First-principles data

* melilite-type Sr2MgSi2O7, calcium incorporated on the magnesium sublattice, 1 out of 4: DFT (PBEsol) theoretical widest gap near the Fermi level 4.435 eV, theoretical gap between filled and empty levels 4.435 eV [lab value: undoped Sr2MgSi2O7 (P-421m): optical gap = 7.29 eV (powder, 10 K, host exciton peak in synchrotron VUV excitation spectrum)]
* orthorhombic MgSnN2: AM05+U theoretical widest gap near the Fermi level 1.201 eV, theoretical gap between filled and empty levels 1.201 eV [lab value: MgSnN2 (alloy, Fm-3m): band gap = 2.3 eV]
* wurtzite-derived ZnSiN2, gold incorporated on the silicon sublattice, 1 out of 8: r2SCAN+rVV10 theoretical widest gap near the Fermi level 1.688 eV, theoretical gap between filled and empty levels 0.540 eV
* CaIrO3-type MgGeO3, lutetium incorporated on the magnesium sublattice, 1 out of 6: HSE06 hybrid DFT theoretical widest gap near the Fermi level 3.965 eV, theoretical gap between filled and empty levels 0.000 eV [lab value: undoped MgGeO3 (Pbca): optical gap = 5.68 eV (polycrystal, 295 K, diffuse reflectance)]
* CaCoOS [Cmc21], neutral H interstitial, 32-atom cell: HSE06 hybrid DFT theoretical widest gap near the Fermi level 1.883 eV, theoretical gap between filled and empty levels 1.883 eV, net spin moment of the cell 1 μB, largest spin moment on one atom 2.457 μB
* Ba2AlBiO6 [Fm-3m], titanium incorporated on the bismuth sublattice, 1 out of 4: r2SCAN meta-GGA theoretical widest gap near the Fermi level 0.914 eV, theoretical gap between filled and empty levels 0.000 eV
* orthorhombic LaTaO4, tellurium incorporated on the tantalum sublattice, 1 out of 4: optB88-vdW theoretical widest gap near the Fermi level 1.610 eV, theoretical gap between filled and empty levels 0.017 eV
* SrTa4O11 [P6322], molybdenum incorporated on the tantalum sublattice (site 2 of 2), 1 out of 8: r2SCAN0 theoretical widest gap near the Fermi level 3.546 eV, theoretical gap between filled and empty levels 3.546 eV, net spin moment of the cell 1 μB, largest spin moment on one atom 0.622 μB
* delafossite AgInO2 [R-3m], Hg substituting for In, 1 in 7: r2SCAN+D4 theoretical widest gap near the Fermi level 0.567 eV, theoretical gap between filled and empty levels 0.000 eV [lab value: undoped AgInO2 (R-3m): band gap = 2.0 eV]
* Na2PtSe2 [Cmc21]: HSE06 hybrid DFT theoretical widest gap near the Fermi level 1.831 eV, theoretical gap between filled and empty levels 1.831 eV
* Hg3As2Cl2 [P-1]: rVV10 theoretical widest gap near the Fermi level 0.558 eV, theoretical gap between filled and empty levels 0.558 eV
* beta-TaNO, tellurium incorporated on the tantalum sublattice, 6.25% Te substitution: DFT (PBEsol) theoretical widest gap near the Fermi level 0.956 eV, theoretical gap between filled and empty levels 0.000 eV [lab value: undoped TaNO (P21/c): band gap = 2.4 eV]
* Cd2Hg2SeTe3 [Pmm2], arsenic incorporated on the tellurium sublattice (site 1 of 2), 1 out of 12: HSE06 hybrid DFT theoretical widest gap near the Fermi level 0.523 eV, theoretical gap between filled and empty levels 0.000 eV
* ThOPo [P4/nmm], arsenic incorporated on the polonium sublattice, 1 out of 8: r2SCAN meta-GGA theoretical widest gap near the Fermi level 0.350 eV, theoretical gap between filled and empty levels 0.000 eV
* BH3S [Pmc21]: CAM-B3LYP theoretical widest gap near the Fermi level 9.246 eV, theoretical gap between filled and empty levels 9.246 eV
* InGa7P2As6 [P1]: mTASK theoretical widest gap near the Fermi level 1.413 eV, theoretical gap between filled and empty levels 1.413 eV
* SrCa5S6 [C2/m], phosphorus incorporated on the sulfur sublattice (site 2 of 2), 1 out of 24: HSE06 hybrid DFT theoretical widest gap near the Fermi level 1.682 eV, theoretical gap between filled and empty levels 1.268 eV, net spin moment of the cell 1 μB, largest spin moment on one atom 0.615 μB
* In2S3 [R-3c], aluminum incorporated on the indium sublattice, 1 out of 12: HSE06 hybrid DFT theoretical widest gap near the Fermi level 1.613 eV, theoretical gap between filled and empty levels 1.613 eV [lab value: undoped In2S3 (beta, tetragonal, I41/amd): band gap = 2.0 eV (single crystal, optical absorption)]
* ordered AlP0.25As0.75 [Pmn21]: HSE06 hybrid DFT theoretical widest gap near the Fermi level 1.997 eV, theoretical gap between filled and empty levels 1.997 eV
* InGa5Te4S2 [Cm], I substituting for Te (site 3 of 4), 12.5% I: HSE06+D3(BJ) theoretical widest gap near the Fermi level 0.923 eV, theoretical gap between filled and empty levels 0.000 eV
* Cu2CdGeS2Te2 [Fmm2], oxygen incorporated on the sulfur sublattice, 1 out of 8: LC-ωPBE+SOC theoretical widest gap near the Fermi level 5.243 eV, theoretical gap between filled and empty levels 5.243 eV
* Y2H2BrI3 [P3m1]: HSE06+D3(BJ) theoretical widest gap near the Fermi level 3.821 eV, theoretical gap between filled and empty levels 3.821 eV
* CuFeBr2I2 [C2]: r2SCAN meta-GGA (remark: not the ground state) theoretical widest gap near the Fermi level 0.451 eV, theoretical gap between filled and empty levels 0.451 eV
* ordered Sn0.0625Si0.4375Ge0.5 [P3m1], neutral tin-on-silicon antisite (site 1 of 3), supercell of 32 atoms: HSE06 hybrid DFT theoretical widest gap near the Fermi level 0.640 eV, theoretical gap between filled and empty levels 0.640 eV
* BaIrSbO6 [P312], neutral hydrogen interstitial defect, supercell of 27 atoms: HSE06 hybrid DFT theoretical widest gap near the Fermi level 1.356 eV, theoretical gap between filled and empty levels 1.038 eV, net spin moment of the cell 5 μB, largest spin moment on one atom 1.220 μB
* Ga4As3Sb [Cm], Te substituting for Sb (site 2 of 2), 1 in 6: HSE06 hybrid DFT theoretical widest gap near the Fermi level 0.238 eV, theoretical gap between filled and empty levels 0.000 eV [lab value: GaAs0.75Sb0.25 (alloy, F-43m): band gap = 1.08 eV (film, 300 K, photoemission)]
* LaYTiO5 [P1], neutral titanium-on-lanthanum antisite, supercell of 32 atoms: DFT (PBEsol) theoretical widest gap near the Fermi level 3.170 eV, theoretical gap between filled and empty levels 0.020 eV
* BeP2 [P41212], scandium incorporated on the beryllium sublattice, 1 out of 16: HSE06 hybrid DFT theoretical widest gap near the Fermi level 1.844 eV, theoretical gap between filled and empty levels 0.000 eV
* AgGaGeSe4 [I-4], neutral vacant gallium site, supercell of 56 atoms: DD-RSH-CAM theoretical widest gap near the Fermi level 1.591 eV, theoretical gap between filled and empty levels 1.591 eV, net spin moment of the cell 1 μB, largest spin moment on one atom 0.303 μB [lab value: undoped Ag0.5Ga0.5Ge0.5Se2 (alloy, I-42d): band gap = 2.01 eV (UV-Vis diffuse reflectance)]
* ordered Cd0.8Zn0.2S [Cm], silver incorporated on the cadmium sublattice (site 4 of 4), 1 out of 12: MS-PBEl theoretical widest gap near the Fermi level 1.323 eV, theoretical gap between filled and empty levels 0.000 eV
* CaMnC2O6 [R-3]: HSEsol theoretical widest gap near the Fermi level 5.207 eV, theoretical gap between filled and empty levels 5.207 eV, largest spin moment on one atom 4.608 μB
* Ag4HgGe2S7 [Cc], O substituting for S (site 2 of 7), 1 in 14: DFT (PBEsol) theoretical widest gap near the Fermi level 0.414 eV, theoretical gap between filled and empty levels 0.414 eV